Computed values

crystal	symmetry	case	observed	functional	remark	result
ordered Hf₀.₇₅Ti₀.₂₅O₂	P4/mmm	using the Hf₃ZrO₈ cell parameters	-	rev-vdW-DF2	-	computed direct gap E_g,dir 1.337 eV
ordered PbSe₀.₅Te₀.₅	P4mm	+0.5% uniaxial strain parallel to [001]	-	r2SCAN	-	mean atomic volume 32.8 Å³ per atom
MgCdAl₄O₈	F4̄3m	-	-	SevenNet-0 (machine-learned potential)	-	arithmetic mean of the Voigt and Reuss shear moduli 67.44 GPa; Young's modulus E in the Hill approximation 179.4 GPa; elastic constant C11 225.8 GPa; elastic constant C12 151.3 GPa; elastic constant C44 100.3 GPa
RuWO5	I4mm	at 6 GPa	-	rSCAN	-	electronic density of states near the Fermi level (within about 0.2 eV) 0.367 states/eV per atom; spin polarisation in the vicinity of the Fermi level -42.34 %; highest spin moment of any atom 0.880 Bohr magnetons
Sc4C2Ge	R3m	-	-	rev-vdW-DF2	-	mass density 3.511 g cm⁻³; mean nearest-neighbour distance 2.365 Å; unit-cell edge length a 3.457 Å; unit-cell parameter c 37.90 Å; mean distance between the Sc site and its first-shell neighbors 2.419 Å
PbSi5	P3m1	-	-	PBEsol	-	mean atomic volume 22.7 Å³ per atom
ordered MoS₁.₇₅Se₀.₂₅	P3m1	at 1 GPa	-	PBE+D3(BJ)	-	unit-cell edge length a 3.154 Å; unit-cell parameter c 24.00 Å; mass density 5.518 g cm⁻³; mean nearest-neighbour distance 2.406 Å; shortest Mo–X distance (X in the first shell) 2.390 Å; longest Mo–X distance (X = first-shell neighbor) 2.512 Å
SnPbO₂	Cm	-	-	LDA	doubtful	m_e* 0.26 m0
InSb₃Se₂Te₄	-	2D form	-	PBE	doubtful	EA 4.43 eV
InGaPSb	R3m	-	-	PBE	-	mass density 4.974 g cm⁻³; mean nearest-neighbour distance 2.512 Å; unit-cell edge length a 4.303 Å; unit-cell parameter c 21.06 Å; P-site bond length averaged over the 4 nearest neighbours 2.561 Å
zincblende AlSb	-	biaxially strained by +3% in the (111) plane	unstrained AlSb (zincblende, F-43m): band gap 1.65 eV	HSE06@PBE	-	computed electronic band gap 1.17 eV
ordered Hf₀.₂₅Ti₀.₇₅O₂	Cmmm	biaxially strained by +1.5% in the (100) plane	-	optB88-vdW	-	hole effective mass (harmonic mean over directions) 2.425 m0
CaLaCr₃O₇	P2₁	-	-	PBE+U	-	formation energy -2.70 eV per atom
WTi3Si4	Pmm2	-1% uniaxial strain along [001]	-	r2SCAN	doubtful: the average over energy may be far from the value at the Fermi level itself, and can even change the other way	electronic density of states near the Fermi level (within about 0.2 eV) 0.431 states/eV per atom
H4NF	P63mc	-	-	PBE+D4	doubtful	hole effective mass (harmonic mean over directions) 7.424 m0
BiFeO3	R3c	-0.5% biaxial strain in the (0001) plane	BiFeO3 (R3c): ordered moment 3.9 μB (for Fe, give or take 0.2, including the spin that spreads onto neighbouring oxygen, at 5 K, by inelastic neutron scattering, on a single crystal)	revTPSS	not the ground state	electronic density of states near the Fermi level (within about 0.2 eV) 0.547 states/eV per atom; spin polarisation in the vicinity of the Fermi level -57.86 %; highest spin moment of any atom 2.917 Bohr magnetons